DFT results

Compound  Space group  System  Method  Remark  Result  experiment
InGaTe2  P4/mmm  -  DFT (PBE)  -  length of lattice vector a 4.327 Å; unit cell dimension c 6.132 Å; density 6.361 g cm⁻³; average nearest-neighbour interatomic distance 3.060 Å  -
Fe3Sn  P63/mmc  AFM stacking of FM (0001) layers  r2SCAN meta-GGA  -  DOS within ~0.2 eV of EF 0.731 states/eV per atom; largest atomic spin magnetic moment 2.534 Bohr magnetons  Fe3Sn (P63/mmc): ordered moment = 2.27 μB (single crystal, for Fe, 2 K, SQUID saturation magnetisation per Fe)
Cd3ZnSe4  Cm  -  DFT-LDA  -  average Se-site bond length (4 nearest neighbors) 2.563 Å  -
Hf2N2O  I4/mmm  -  DFT (PBEsol)  doubtful  formation energy -2.22 eV per atom  -